Simulation summary

Within DFT (PBE), Li4NH [I4_1/a] (+1% biaxial strain in the (100) plane) is found to have a harmonic average of the effective mass of holes over crystal directions of 2.266 m_0. HfZrGe2O8 [I-4] (+2% biaxial strain in the (001) plane) was studied in SevenNet-0 (machine-learned potential), where its E(ε) − E(0) equals 10.25 meV per atom and its average in-plane normal stress (+ tensile, − compressive) equals 7.534 GPa. Within vdW-DF, a freestanding sheet of Hf2TiS6 (+1% biaxial strain in its plane) is found to have an E(ε) − E(0) of 2.276 meV per atom and a mean normal membrane stress (tension positive) of 0.935 N/m. Measurements on unstrained Te (P3221) find a highest zone-centre phonon of 141 cm⁻¹ (Raman at room temperature). Within DFT (PBEsol), Te-I (+2% biaxial strain in the (0001) plane, other dimensions held) (remark: without LO-TO splitting) is found to have a highest optical phonon frequency at Γ of 126 1/cm. Hg5SeTe4 [Cm] (-0.5% biaxial strain in the (001) plane) was studied in PET-OMat-S+D3(BJ) (machine-learned potential), where its E(ε) − E(0) equals 0.218 meV per atom and its average in-plane normal stress (+ tensile, − compressive) equals -0.212 GPa. In4GeO8 [C2/m] was studied in MACE-MPA-0 (machine-learned potential), where its bulk modulus B equals 76 GPa. KLaSn2O6 [P4/mmm] was studied in LAK (remark: doubtful: it includes the strain energy of another functional's geometry), where its formation energy per atom equals -2.47 eV per atom. Experiment gives CdZn4S5 (alloy, F-43m) a band gap of 3.25 eV (film, 190 nm, optical absorption). CdZn4S5 [R3m] (+1.2% biaxial strain in the (10-10) plane) was studied in DFT (PBEsol), where its calculated energy gap equals 1.41 eV. ZrI4 [P-43m] (+2% biaxial strain in the (001) plane) was studied in mBJ (remark: doubtful), where its harmonic average of the effective mass of holes over crystal directions equals 2.177 m_0. As measured, LiCl (Fm-3m) has a band gap of 9.33 eV. rocksalt LiCl was studied in GLLB-SC, where its calculated energy gap equals 10.54 eV. Experiment gives unstrained Cu2ZnSnSe4 (I-4) a band gap of 1.0 eV. kesterite Cu2ZnSnSe4 [I-4] (+2% biaxial strain in the (100) plane) was studied in DFT (PBEsol), where its calculated energy gap equals 0.00 eV. Experimentally, unstrained Fe3PO7 (rhombohedral, non-centrosymmetric, R3m) has an ordered moment of 4.3 μB (powder, for Fe). grattarolaite (Fe3PO7) (+2.4% biaxial strain in the (0001) plane) was studied in DFT (PBE) (remark: not the ground state), where its maximum atom-resolved spin moment equals 3.993 μB and its average in-plane normal stress (+ tensile, − compressive) equals 3.956 GPa.